Experiment gives unstrained RuB2 (Pmmn) a band gap of 0 eV (a metal, no gap). With PBE, we obtain for orthorhombic ruthenium diboride (-2.4% uniaxial strain along [100]) a calculated band gap of 0.00 eV.